Computed values

formula & symmetry & system & method & result & lab value \\
\hline
h-magnesium oxide & - & (11$\bar{2}$0)-oriented surface, 8.8 Å thick & HSE06@PBE & computed electronic band gap 4.55 eV & bulk MgO (Fm-3m): band gap = 7.8 eV \\
InGaP2 & R3m & Zn substituting for In (site 1 of 2), 1 in 8 & PBEsol & energy of substitution 0.27 eV & - \\